First-principles data

Crystal	Symmetry	Case	Method	Remark	Result	observed
AcScTeO6	#149	-	PBEsol	-	total (electronic + ionic) dielectric constant 14.1	-
ordered Mg0.5Hg0.5Se	#115	+3.6% biaxial strain in the (001) plane	r²SCAN	-	computed bandgap 1.00 eV	-
VCr2	I4/mmm	-	r²SCAN	-	ΘD (elastic) 558.7 K	-
Ba2InSi3	#8	on the lattice of Ba2InGa3	HSE06	-	D(E) averaged from about 0.2 eV below to about 0.2 eV above EF 0.415 states/eV per atom	-
α-zinc pyrovanadate	-	-1.5% uniaxial strain along [001]	PBEsol	-	softest optical mode frequency at q = 0 (negative if unstable) 70.39 1/cm; average high-frequency dielectric constant 4.486; directionally averaged long-wavelength refractive index 2.118	-
CsYCdCl6	#149	on the lattice of CsYCdBr6	PBEsol	without LO-TO splitting	highest Γ-point phonon frequency 242 1/cm	-
K2MgGeSe2S2	#5	-	PBEsol	-	total (electronic + ionic) dielectric constant 8.6	-
AlAsSiSe	#156	-	MACE-MPA-0+D3(BJ) (machine-learned potential)	-	softest optical mode frequency at q = 0 (negative if unstable) 64.60 1/cm	-
Sr2Au4ZnAgAl4	#12	at 0.5 GPa	r²SCAN	-	D(E) averaged from about 0.4 eV below to about 0.4 eV above EF 0.302 states/eV per atom	-
Ba2SrAg	#123	-	HSE06	doubtful: it includes the strain energy of another functional's geometry	formation energy -0.11 eV/atom	-
palladium	-	-0.8% biaxial strain in the (110) plane	r²SCAN	-	electrical resistivity at 300 K 9.3 μΩ·cm	unstrained Pd (fcc, Fm-3m): resistivity = 10.8 μΩ cm (273 K)
Zr3CuZn2	#99	-	r²SCAN	-	c-axis resistivity–mean free path product 28.33 10⁻¹⁶ Ω m²	-
HfSe3	P21/m	-	HSE06+D3(BJ)	-	computed bandgap 0.60 eV	optical gap = 1.02 eV (ZrSe3 type, diffuse reflectance spectroscopy)
Ti3CuN2	#194	-	PBEsol	-	softest optical mode frequency at q = 0 (negative if unstable) 54.78 1/cm	-
perovskite KTO	-	+1.2% uniaxial strain along [001]	PBEsol	-	average high-frequency dielectric constant 5.476; directionally averaged long-wavelength refractive index 2.340; ne − no 0.010	unstrained KTaO3 (Pm-3m): electronic permittivity = 4.592; unstrained KTaO3 (cubic perovskite, Pm-3m): refractive index = 2.24 (single crystal, paraelectric phase)
ZrWCoSi2	I-4m2	-	r²SCAN	-	net spin moment 0.43 μB/atom	-
ordered Ga0.75Al0.25Sb0.5P0.5	#35	-	mBJ	-	computed bandgap 0.98 eV	-
BaGa2Se2Te2	#66	-	PBEsol	doubtful	average high-frequency dielectric constant 7.718; directionally averaged long-wavelength refractive index 2.778	-
InAlGaP2Sb	#8	-	OFR2	doubtful: it includes the strain energy of another functional's geometry	formation energy -0.27 eV/atom	-
Li7O2Cl3	#139	-	LDA	doubtful: it includes the strain energy of another functional's geometry	formation energy -2.06 eV/atom	-
Sc3Si5	#189	-	LDA	-	D(E) averaged from about 0.2 eV below to about 0.2 eV above EF 0.385 states/eV per atom	-
gamma-nickel orthosilicate	-	+3% biaxial strain in the (111) plane	PBEsol	-	maximum site-projected spin moment 1.582 Bohr magnetons; energy difference ΔE with respect to the unstrained lattice 16.70 meV/atom; average in-plane stress (tensile positive) 9.497 GPa	unstrained Ni2SiO4 (Pnma): ordered moment = 2.03 μB (for Ni, 2 K, neutron powder diffraction)
ordered Sc3Al0.5Ga0.5Si2	#12	-1.6% biaxial strain in the (001) plane	r²SCAN	-	softest optical mode frequency at q = 0 (negative if unstable) 106.5 1/cm	-
Ba3In2O5Se	#123	-	HSE06	without LO-TO splitting	highest Γ-point phonon frequency 694 1/cm	-
CaAuBi	P63mc	on the lattice of CaAuSb	SevenNet-l3i5 (machine-learned potential)	-	softest optical mode frequency at q = 0 (negative if unstable) 45.33 1/cm	-
Cu2ZnGeTe4	I-42m	-0.75% uniaxial strain along [100]	HSE06	-	computed bandgap 0.49 eV	-
ordered BaMg0.5Cd1.5Ge2	#21	-0.5% biaxial strain in the (001) plane	r²SCAN	-	a-axis lattice constant 6.604 Å; b lattice parameter 11.25 Å; unit-cell parameter c 6.672 Å; density ρ 6.209 g/cm3; mean distance to the closest neighbouring atom 2.847 Å; shortest center-to-vertex distance in the Mg coordination polyhedron 2.760 Å	-
InBN2	P-4m2	-	PBEsol	doubtful	total (electronic + ionic) dielectric constant 18.2	-
ordered Cd0.8Hg0.2Se0.2Te0.8	#44	-	PBEsol	-	average volume per atom 33.0 Å³ per atom	-
CoPt8	#139	at 15 GPa	HSE06	-	net spin moment 0.50 μB/atom	-
ordered CdSiAs0.5P1.5	#5	-	mTASK	-	computed lowest direct bandgap 2.283 eV	-
LiCu3TiTe4	#215	+4.5% biaxial strain in the (111) plane	HSEsol+SOC	-	computed bandgap 1.66 eV	unstrained LiCu3TiTe4 (P-43m): band gap = 1.34 eV (powder, diffuse reflectance)